Within r²SCAN, ordered W0.5Mo0.5Si2(110) surface (P4/mmm, #123) is found to have a work function φ of 4.17 eV. MoIr7(110) surface (Fm-3m, #225) was studied in r²SCAN, where its work function φ equals 4.94 eV. The (010) surface of Co9Ge4H2 (Fmm2) was studied in r²SCAN, where its work function φ equals 4.61 eV. Ti5CuSb3(10-10) surface (P6_3/mcm, #193) was studied in r²SCAN, where its work function φ equals 4.33 eV. YCrB4(211) surface (Pbam, #55) was studied in PBEsol, where its work function φ equals 4.07 eV. Within r²SCAN, the (100) surface of MnFe5Co6 (Immm) is found to have a work function φ of 4.90 eV. Within r²SCAN, SmCo2P2(102) surface (I4/mmm, #139) is found to have a work function φ of 4.04 eV. Tm2Ru(110) surface (I4/mcm, #140) was studied in r²SCAN, where its work function φ equals 2.83 eV. Within r²SCAN, beta-calcium metal(110) surface is found to have a work function φ of 2.89 eV. As measured, Ca (Fm-3m) has a work function of 2.87 eV. Nb3B2(110) surface (P4/mbm, #127) was studied in r²SCAN, where its work function φ equals 3.63 eV. Experiment gives Nb3B2 (P4/mbm) a work function of 3.37 eV (298 K). Heusler TbCu2In(211) surface was studied in r²SCAN+rVV10, where its work function φ equals 3.76 eV. Within r²SCAN+D4, Ac2Ge2Te(01-15) surface (R-3m, #166) is found to have a work function φ of 3.01 eV. Within r²SCAN+rVV10, Y2In(10-12) surface (P6_3/mmc, #194) is found to have a work function φ of 3.52 eV. Within r²SCAN, Ti2TaSn(001) surface (Cmcm, #63) is found to have a work function φ of 4.40 eV. The (10-10) surface of Ti5CuBi3 (P63/mcm) was studied in r²SCAN, where its work function φ equals 4.19 eV. Within r²SCAN, the (111) surface of HfNb2Mo (Fm-3m) is found to have a work function φ of 3.54 eV. Within r²SCAN, the (10-13) surface of Sc3Cu2Ga (P-3m1) is found to have a work function φ of 3.51 eV. Within r²SCAN, TbDy2Ru(100) surface (Pnma, #62) is found to have a work function φ of 2.77 eV. Within r²SCAN+rVV10, BaBi3(111) surface (Pm-3m, #221) is found to have a work function φ of 3.43 eV. NbMo3(310) surface (Fm-3m, #225) was studied in r²SCAN+rVV10, where its work function φ equals 3.92 eV. Within r²SCAN, Ta2Ru(103) surface (I4/mmm, #139) is found to have a work function φ of 4.56 eV. The (221) surface of ScTaRu2 (Fm-3m) was studied in PBEsol, where its work function φ equals 3.86 eV. SmNiSb2(101) surface (P4/nmm, #129) (spin-paired calculation) was studied in r²SCAN, where its work function φ equals 4.49 eV. The (10-1) surface of SnTe5 (P2/m) was studied in r²SCAN+rVV10, where its work function φ equals 4.70 eV. Within r²SCAN, Ti3Ta2C4(101) surface (C2/m, #12) is found to have a work function φ of 3.70 eV. Ti8Al4CN3(01-12) surface (P-3m1, #164) was studied in r²SCAN, where its work function φ equals 3.84 eV. The (111) surface of La2RuRh4B4 (Fmmm) was studied in r²SCAN, where its work function φ equals 3.11 eV. LiAg3O4(001) surface (Cmmm, #65) was studied in r²SCAN, where its work function φ equals 4.32 eV. Within r²SCAN, the (21-30) surface of Zr5GaSb3 (P63/mcm) is found to have a work function φ of 3.89 eV. The (121) surface of Ti4Fe (I4/m) was studied in r²SCAN, where its work function φ equals 4.25 eV. Within r²SCAN, Y3GaN(210) surface (Pm-3m, #221) is found to have a work function φ of 3.23 eV. Within r²SCAN, the (100) surface of LiSc4Ge4 (Pnma) is found to have a work function φ of 3.94 eV.